We ran HSE06+BSE on BaSrLaTaO6 in Cm (+3% uniaxial strain along [001]) (remark: doubtful) and found that its Eb^exc of the direct-exciton ground state is 0.684 eV and its n at 589 nm including e–h interaction is 2.168. We ran DFT-LDA on RbKCo4Te4 in No. 12 (↑↓↑↓ spin stacking of (110) planes) and found that its magnetization M is 0.00 Bohr magnetons per atom. We ran rVV10 on C18H12Br4 in No. 2 (biaxially strained by +2.4% in the (001) plane, cell otherwise fixed) and found that its E(ε) − E(0) is 0.994 meV per atom and its mean in-plane stress σ∥ (positive = tensile) is 0.493 GPa. When La4InGaN2 in P-6m2 (on the lattice of Sc4InGaN2) is calculated with GGA-PBEsol, the near-Fermi-level density of states (DOS, window half-width ≈ 0.2 eV) is 0.742 states/eV per atom, the isotropic shear modulus μ (Hill approximation) is 17.56 GPa, the Young's modulus E in the Hill approximation is 51.19 GPa, the elastic stiffness coefficient c11 is 203.7 GPa, the elastic stiffness coefficient c12 is 188.6 GPa and the elastic stiffness coefficient c13 is 238.7 GPa. We ran GGA-PBEsol on W4Ir3RhCo2 in No. 5 (at the lattice parameters of Ru4Ir3RhCo2) and found that its average nearest-neighbor distance ⟨dNN⟩ is 2.566 Å and its average nearest-neighbor distance at the 12-coordinate W site is 2.630 Å. We ran vdW-DF-C09 on CaAs in No. 189 and found that its near-Fermi-level density of states (DOS, window half-width ≈ 0.4 eV) is 0.121 states/eV per atom. We ran HSE on SnReF6 in No. 148 and found that its magnetization M is 0.38 Bohr magnetons per atom. We ran HSE on LiLa2O3H in No. 71 ([100], [010] shear strain component = +3%) and found that its computed minimum direct band gap is 4.008 eV, its hole effective mass (harmonic mean over directions) is 0.893 m_0, its E(ε) − E(0) is 2.193 meV per atom and its stress in shear is 1.915 GPa. When RbAlSe2O8 in No. 164 (pressure: 12 GPa) is calculated with GGA-PBEsol, the mean atomic volume is 12.8 Å³ per atom. In the lab, InSe (P63/mmc) shows a band gap of 1.34 eV (12 K, photoluminescence). When beta-InSe is calculated with evGW0@PBEsol, the computed minimum direct band gap is 1.274 eV. We ran HSE03 on Ag3Te6BrCl2 in No. 1 (pressure: 3 GPa) and found that its computed band gap is 0.00 eV. When BaSnS3 in Cmcm is calculated with PET-MAD-S 1.6 (machine-learned potential), the lowest optical phonon frequency at Γ (imaginary shown as negative) is 46.18 cm⁻¹. When MoPt4 in No. 87 (+2.4% isotropic strain within the (001) plane) is calculated with MEAM (force field), the E(ε) − E(0) is 12.09 meV per atom and the mean in-plane stress σ∥ (positive = tensile) is 4.941 GPa. When B2 TiIr (pressure: 12 GPa) is calculated with HSE, the near-Fermi-level density of states (DOS, window half-width ≈ 0.2 eV) is 0.774 states/eV per atom. When PtSn4-type IrSn4 (-3.6% isotropic strain within the (010) plane) is calculated with r²SCAN, the E(ε) − E(0) is 33.20 meV per atom and the mean in-plane stress σ∥ (positive = tensile) is -7.016 GPa. We ran WC on Ti4NbCo5 in No. 123 (pressure: 16 GPa) (remark: doubtful) and found that its near-Fermi-level density of states (DOS, window half-width ≈ 0.2 eV) is 1.017 states/eV per atom and its largest on-site spin moment is 0.517 μB. We ran r²SCAN on CoNi2Sn in No. 123 and found that its near-Fermi-level density of states (DOS, window half-width ≈ 0.2 eV) is 0.526 states/eV per atom, its average Fermi velocity is 2.541 10⁵ m/s, its spin polarization near the Fermi level is -46.49 % and its largest on-site spin moment is 1.113 μB. We ran PBEsol+DMFT on CoRh3As4S4 in R3 and found that its maximum PM-phase persistent d-shell moment is 0.031 μB and its largest equal-time local magnetic moment of any d shell is 1.322 μB. We ran TM on C10H4Br2N4S4 in No. 14 and found that its hole effective mass (harmonic mean over directions) is 1.206 m_0. When K2HgGeSe4 in I-42m is calculated with HSE12, the computed band gap is 2.84 eV. When Hf6CoS2 in No. 189 is calculated with r2SCAN+rVV10, the near-Fermi-level density of states (DOS, window half-width ≈ 0.2 eV) is 0.479 states/eV per atom. When Ga2Al5P7 in No. 160 (+1% uniaxial strain parallel to [11-20]) is calculated with HSE, the mean atomic volume is 20.5 Å³ per atom. As measured, BeO (P63mc) has a band gap of 10.6 eV. When wurtzite BeO in No. 186 is calculated with GW (G0W0@PBE), the computed band gap is 10.35 eV. When Ca2Ge in Fm-3m is calculated with GW (G0W0@PBE), the computed minimum direct band gap is 1.216 eV.